Calculated properties

With r2SCAN+rVV10, we obtain for Ra6Se5S (C2/m, #12) a volume per atom of 39 Å³/atom.
Calculations on V8C3N2 (C2/m, #12) with r2SCAN yield a volume per atom of 10 Å³/atom.
With r2SCAN, we obtain for Ru4WSc3 (R-3m, #166) a volume per atom of 16 Å³/atom.
Calculations on GaScLi2Br6 (R3, #146) with r2SCAN+rVV10 yield a volume per atom of 26 Å³/atom.
With r2SCAN, we obtain for Na2SrV4O12 (P4/nbm) a volume per atom of 15 Å³/atom. In experiments on Na2SrV4O12 (P4/nbm), the volume is 14.77 Å³/atom (diffraction).
With r2SCAN, we obtain for AuNi3Ge6 (R-3m, #166) a volume per atom of 16 Å³/atom.
With r2SCAN, we obtain for La2MnRh4Sb3 (P-4m2) a volume per atom of 21 Å³/atom.
Calculations on Pt6VLi (P4/mmm, #123) with r2SCAN yield a volume per atom of 14 Å³/atom.
Calculations on Cs3ScNp2S6 (C2/m) with r2SCAN+rVV10 yield a volume per atom of 29 Å³/atom.
Calculations on Y5Sb2Te2 (Cmce) with r2SCAN+rVV10 yield a volume per atom of 28 Å³/atom.
With r2SCAN, we obtain for PuScNa2O6 (R-3, #148) a volume per atom of 13 Å³/atom.
Calculations on MnMoSb (F-43m, #216) with r2SCAN yield a volume per atom of 17 Å³/atom.
Calculations on Pt3NiCa2Sb4 (P-4m2, #115) with r2SCAN yield a volume per atom of 22 Å³/atom.
With r2SCAN+U+rVV10, we obtain for CrTlK2I6 (R-3, #148) a volume per atom of 41 Å³/atom.
Calculations on afwillite (Ca3Si2O6(OH)2·2H2O) with r2SCAN yield a volume per atom of 10 Å³/atom. Experimentally, Ca3Si2O6(OH)2·2H2O (Cc) has a volume of 10.23 Å³/atom (diffraction).
With r2SCAN+rVV10, we obtain for FrSm2CuS4 (Cmcm) a volume per atom of 25 Å³/atom.
With r2SCAN+U, we obtain for Cr2Li6O7 (P-1, #2) a volume per atom of 9 Å³/atom.
With r2SCAN+U, we obtain for V3O4F2 (P-1) a volume per atom of 11 Å³/atom.
Calculations on MgTmRbTe3 (Cmcm, #63) with r2SCAN+rVV10 yield a volume per atom of 35 Å³/atom.
With r2SCAN+rVV10, we obtain for La7AsP5 (Cmcm, #63) a volume per atom of 29 Å³/atom.
Calculations on InScMnBr6 (P312, #149) with r2SCAN+U+rVV10 yield a volume per atom of 32 Å³/atom.
With r2SCAN, we obtain for Pt6PdIr (P4/mmm, #123) a volume per atom of 15 Å³/atom.
With r2SCAN, we obtain for BiPtHo (F-43m, #216) a volume per atom of 25 Å³/atom.
With r2SCAN, we obtain for SnZn5Rh6 (Cmmm, #65) a volume per atom of 14 Å³/atom.